Computed values

rhombohedral Cd2SSe [R-3m, #166] was studied in PET-OMAD-S (machine-learned potential), where its mean atomic volume equals 21.0 Å3/atom.
Within DFT-LDA, trigonal Cd4Zn2S3Se3 [P3m1, #156] is found to have a mean atomic volume of 24.0 Å3/atom.
cubic dilithium oxide [Fm-3m, #225] (+2% biaxial strain in the (111) plane) was studied in rigid-ion Morse (force field), where its mean atomic volume equals 8.4 Å3/atom. Experiment gives unstrained Li2O (Fm-3m) a volume of 8.23 Å³/atom (diffraction).
Within GGA-PBE, CaSrZr2O6 [Amm2] is found to have a mean atomic volume of 14.4 Å3/atom.
Within GGA-PBE, trigonal Ga3Al3NSb5 [P3m1, #156] is found to have a mean atomic volume of 27.4 Å3/atom.
monoclinic SnGe3Si2N8 [Pm, #6] (+1.5% biaxial strain in the (001) plane) was studied in PET-OMat-S (machine-learned potential), where its mean atomic volume equals 12.8 Å3/atom.
orthorhombic TiSnS4 [Imma, #74] was studied in AM05, where its mean atomic volume equals 21.8 Å3/atom.
MgCdSnGeO6 [R3] (-3% biaxial strain in the (0001) plane) was studied in vdW-DF-cx, where its mean atomic volume equals 11.0 Å3/atom.
tetragonal GeBiSbS4 [I-4m2, #119] was studied in PET-OMat-S (machine-learned potential), where its mean atomic volume equals 24.2 Å3/atom.
Within CHGNet 0.3.0 (machine-learned potential), rhombohedral Zn2ScAl3O8 [R-3m, #166] (+0.8% biaxial strain in the (0001) plane) is found to have a mean atomic volume of 10.5 Å3/atom.
Within r²SCAN, cubic LaHo3N4 [Pm-3m, #221] is found to have a mean atomic volume of 15.5 Å3/atom.
Within PET-OMat-S (machine-learned potential), trigonal RuCoNi [P3m1, #156] (+2% biaxial strain in the (0001) plane) is found to have a mean atomic volume of 12.4 Å3/atom.
Within GGA-PBE, cubic MnGa [Pm-3m, #221] is found to have a mean atomic volume of 12.9 Å3/atom.
SnSiGe2 [P3m1] (at 6 GPa) was studied in MACE-MPA-0 (machine-learned potential), where its mean atomic volume equals 23.4 Å3/atom.
monoclinic VSnSe4 [P2/m, #10] was studied in PBE+D3(BJ), where its mean atomic volume equals 22.4 Å3/atom.
Within MACE-MPA-0+D3(BJ) (machine-learned potential), monoclinic In7N2P3As2 [Cm, #8] is found to have a mean atomic volume of 23.1 Å3/atom.